Computed values

At the WC level, the (010) surface plane of Bi<sub>4</sub>PO<sub>4</sub>Cl in C2/m (3.9 Å thick film) (remark: doubtful: it includes the strain energy of another functional's geometry) shows a surface energy of 0.58 J/m2.
According to DFT-PBE, the (0001) surface plane of A-type gadolinium oxide (17.9 Å thick film) has an electron affinity of 2.92 eV. Measurements on Gd2O3 (Ia-3) find an electron affinity of 2.5 eV.
According to HSE06@PBE, CdZn5S6 in P3m1 has a computed widest gap near the Fermi level of 2.728 eV and a computed gap between filled and empty levels of 2.728 eV.
At the r2SCANh level, LiCrS<sub>2</sub> in C2/m shows a computed widest gap near the Fermi level of 2.138 eV, a computed gap between filled and empty levels of 2.138 eV and a largest spin moment on one atom of 2.937 μB. In the lab, LiCrS2 (P-3m1) shows an ordered moment of 2.26 μB (for Cr, powder neutron diffraction).
At the DFT-r2SCAN level, the (110) surface plane of TiTaC<sub>2</sub> in P4/mmm (6.6 Å thick film) shows a work function of 3.65 eV.
According to DFT-PBE, substitutional hafnium on the yttrium site in Y<sub>3</sub>SiN<sub>4</sub>Br in P-43m (site fraction 1/12) has a lattice constant a of 5.229 Å, a mean distance from the doped site to its 6 nearest neighbours of 2.371 Å and a change in volume per atom of -0.999 %.
At the DFT (LDA) level, a nanosheet of NbZrS<sub>2</sub>Te<sub>2</sub> in P2/m (1L) shows a work function of 5.04 eV.
According to DFT-r2SCAN, B35 iron germanide has a net moment of 1.03 μB/atom. When FeGe (cubic B20, P213) is measured, the saturation moment per atom is 0.5 μB.
According to PBE+D3(BJ), substitutional iodine on the selenium site in NbSSe in P-6m2 (site fraction 1/8) (remark: doubtful) has a density of states within about 0.4 eV of the Fermi level of 0.608 states/eV per atom.
According to DFT-r2SCAN, a neutral arsenic antisite on the tantalum site in TaAsP in C2/m (periodic cell with 36 atoms) has a mean outward shift of the defect site's first shell of neighbours of 0.088 Å and a largest shift of a host atom of 0.212 Å.
According to DFT (LDA), Sr<sub>2</sub>ZrTiO<sub>6</sub> in P4/mmm has an energy of formation of -3.59 eV/atom.
At the PET-OMat-S (machine-learned potential) level, the (010) surface plane of Ge<sub>2</sub>BiSbTe<sub>5</sub> in Cm (6.1 Å thick film) shows a surface energy of 0.05 J/m2.
At the DFT-r2SCAN level, L11 PtPd in R-3m (remark: doubtful) shows a density of states within about 0.4 eV of the Fermi level of 1.538 states/eV per atom.
At the DFT (LDA) level, a nanosheet of beta-gallium selenide in P6<sub>3</sub>/mmc (1L) shows an electron affinity of 4.22 eV. In the lab, GaSe (phase not stated) shows an electron affinity of 3.35 eV.
At the DFT-r2SCAN level, the (100) surface plane of BiCuSeO in P4/nmm (7.8 Å thick film) shows a mean distance to the nearest neighbour of 2.266 Å, a distance between the film's outermost nuclei of 6.014 Å and a shortest distance between two atoms of 2.118 Å.
According to DFT-PBE, Au substituting for Ni in L12 PdNi3 in Pm-3m (4.17% Au) has a lattice constant a of 3.666 Å, a mean distance from the doped site to its 12 nearest neighbours of 2.662 Å and a change in volume per atom of 1.832 %.